DFT results

r2SCAN run on wolframite-type scandium orthoniobate [P2/c, monoclinic], Te substitutional on Nb, 1 out of 4 finished: calculated widest gap near the Fermi level = 2.338 eV, calculated gap between filled and empty levels = 0.197 eV; vs lab value: undoped ScNbO4 (monoclinic wolframite-type, P2/c): band gap = 4.8 eV (powder, UV-vis diffuse reflectance)
r2SCAN+SOC run on rhombohedral Mg4Au3Cu [R-3m, rhombohedral], Ga substitutional on Au (14-fold site), 1 out of 12 (remark: doubtful: it includes the strain energy of another functional's geometry) finished: substitution energy = 0.99 eV
LDA+U run on orthorhombic HfVO4 [Pmc2_1, orthorhombic] finished: magnetic moment = 0.17 μB per atom
PBEsol run on monoclinic Sn2Ge5 [Cm, monoclinic] finished: density of states within about 0.4 eV of the Fermi level = 0.092 states/eV per atom